DFT results

monoclinic Li3SbO4 (lithium orthoantimonate) (P2/c, No. 13) / DFT-HSE06 / computed direct gap Eg^dir 5.38 eV / density ρ 4.56 g cm⁻³ / E_hull (compound itself excluded from the hull) -35 meV per atom
tetragonal Li5CuO2S (P4/mmm, No. 123) / DFT-r2SCAN / volume 12.4 Å³/atom
rhombohedral Pt2AgAu (R-3m, No. 166) / DFT-r2SCAN / volume 16.2 Å³/atom
tetragonal K2LiCrF6 (P4/mmm, No. 123) / r2SCAN+U / density ρ 3.26 g cm⁻³ / E_hull (compound itself excluded from the hull) 58 meV per atom
Nb2Os5SnB2 (P4/mbm) / DFT-PBE / formation energy per atom -0.21 eV atom⁻¹
tetragonal LiFeF4 (I-4, No. 82) / r2SCAN+U (remark: the magnetic order is undecided) / highest magnetic moment on any atom 3.88 Bohr magnetons / μ_0M_s 0.00 T / energy advantage of parallel spin alignment over the best alternative arrangement -0.3 meV per magnetic atom
rhombohedral VReF6 (R-3, No. 148) / r2SCAN+U / volume 13.7 Å³/atom
triclinic Cr3RhS6 (P-1, No. 2) / DFT-PBE / computed direct gap Eg^dir 0.59 eV
cubic Fe4OsRh3 (Im-3m, No. 229) / DFT-r2SCAN / formation energy per atom -0.10 eV atom⁻¹
orthorhombic CrCl2F (Immm, No. 71) / constrained RPA (on PBEsol's bands without spin) / on-site Coulomb repulsion U in the frontier d bands from constrained RPA 3.6 eV / constrained-RPA Hund's rule coupling in the frontier d manifold 0.46 eV / correlation strength U/W of the frontier d bands from constrained RPA 2.83 / energy cost of moving an electron between two ions divided by the hopping broadening of its orbitals 4.10
Mg2VMoO6 (R3) / DFT-r2SCAN / magnetic moment 0.30 μB/atom
TiCuAl (P63/mmc) / DFT-r2SCAN / modulus of rigidity 80 GPa / Young modulus 199 GPa
hexagonal MnI2 (manganous iodide) (P63mc, No. 186) / r2SCAN+U / formation energy per atom -0.86 eV atom⁻¹; vs measured: MnI2 (P-3m1): formation enthalpy -242.8 kJ/mol, or -0.8388 eV/atom (298 K)
orthorhombic IrSiP (Pmn21, No. 31) / DFT-r2SCAN / volume 15.2 Å³/atom
monoclinic Ce2YScO6 (P21/c, No. 14) / DFT-r2SCAN / magnetic moment 0.20 μB/atom
cubic perovskite lead hafnium oxide / DFT-HSE06 / computed direct gap Eg^dir 3.50 eV; vs measured: PbHfO3 (perovskite, Pbam): band gap 3.4 eV (optical measurement)
UCoB4 (Pbam) / DFT-r2SCAN / density ρ 9.76 g cm⁻³ / E_hull (compound itself excluded from the hull) -27 meV per atom / cohesion energy 6.34 eV atom⁻¹ / density of states at the Fermi level 0.36 per eV per atom
wadsleyite (dimagnesium silicate) (Imma, No. 74) / DFT-r2SCAN / formation energy per atom -3.04 eV atom⁻¹; vs measured: formation enthalpy -2142 kJ/mol (β, 298 K, assessed from calorimetry and phase equilibria)
tetragonal K2LiNbF6 (I4/mmm, No. 139) / DFT-r2SCAN / magnetic moment 0.00 μB/atom
Sc6CoBi2 (P-62m) / DFT-r2SCAN / highest magnetic moment on any atom 1.10 Bohr magnetons / μ_0M_s 0.18 T / absolute spin polarisation at the Fermi level 42 % / energy advantage of parallel spin alignment over the best alternative arrangement 57 meV per magnetic atom
C11b TaNi2 / DFT-PBE / formation energy per atom -0.34 eV atom⁻¹
rhombohedral Li3Mn4Ni4Ge4 (R3m, No. 160) / DFT-r2SCAN / formation energy per atom -0.33 eV atom⁻¹
Li8V9O12(AsO4)7 (P1) / r2SCAN+U / density ρ 3.84 g cm⁻³ / E_hull (compound itself excluded from the hull) 13 meV per atom
monoclinic Li2ZrS3 (P21/m, No. 11) / DFT-PBE / density ρ 3.05 g cm⁻³ / E_hull (compound itself excluded from the hull) 17 meV per atom / cohesion energy 4.60 eV atom⁻¹